Calculated properties

We ran GGA-PBEsol on CGeSi2 (space group R3m, no. 160) and found that its Fermi-level density of states is 0.218 states/eV per atom and its mean Fermi speed is 7.278 10⁵ m/s.
We ran r2SCAN+rVV10+SOC on As substituting for Te (site 3 of 4) in W3MoSe4Te4 (space group Pm) (1 in 8) (remark: doubtful: it includes the strain energy of another functional's geometry) and found that its substitution energy is 0.6 eV.
When Br5ClCsPdRb (space group Imm2, no. 44) is calculated with r²SCAN, the ΔH_mix relative to CsRbPdCl6 (F-43m) and CsRbPdBr6 (F-43m) is 2.184 meV/atom.
We ran GGA-PBE on the CuPt-ordered In0.5Ga0.5As (11-20) surface (4.2 Å slab) and found that its average nearest-neighbor distance ⟨dNN⟩ is 2.495 Å, its film thickness t from the outermost nuclear positions is 2.824 Å and its minimum distance between any two atoms is 2.442 Å.
When a (10-10)-cut slab of nickel (t ≈ 9 Å, outermost Ni atoms replaced with Pt) is calculated with GGA-PBE, the net spin moment is 0.6 Bohr magnetons per atom.
We ran TPSS on Pb substituting for Ga (site 1 of 2) in InGa2Al3As6 (space group Pm) (1 in 4) (remark: doubtful: it includes the strain energy of another functional's geometry) and found that its substitution energy is 1.6 eV.
When the beta-gallium oxide (1 0 0) surface (space group C2/m, no. 12) (12.1 Å slab) is calculated with WC (remark: doubtful: it includes the strain energy of another functional's geometry), the surface energy is 0.7 J/m².
When the tungsten molybdenum carbide WMo6C7 (space group P-6m2, no. 187) is calculated with LDA, the D(E) averaged from about 0.4 eV below to about 0.4 eV above EF is 0.221 states/eV per atom.
When GaInSSe (space group R3m, no. 160) is calculated with LDA (remark: without LO-TO splitting), the maximum zone-center phonon frequency (no LO-TO splitting) is 311 cm⁻¹.
Experimentally, GaSe (P63mc) has a band gap of 3.0 eV (film, 2 layers, 77 K, scanning tunnelling spectroscopy). When δ-GaSe (space group P63mc) is calculated with HSE06@PBE, the computed bandgap energy is 1.5 eV.
We ran GGA-PBE on a (110)-cut slab of triiron aluminide (t ≈ 8 Å, outermost Fe atoms replaced with Li) and found that its average nearest-neighbor distance ⟨dNN⟩ is 2.518 Å, its geometric thickness (center to center of the outermost atoms) is 7.707 Å and its substituent–host nearest-neighbor distance in the film is 2.649 Å.
When the (100) surface of Zn5S3Te2 (space group C2) (13.4 Å film) is calculated with GGA-PBE, the ionization potential (IP) is 5.2 eV.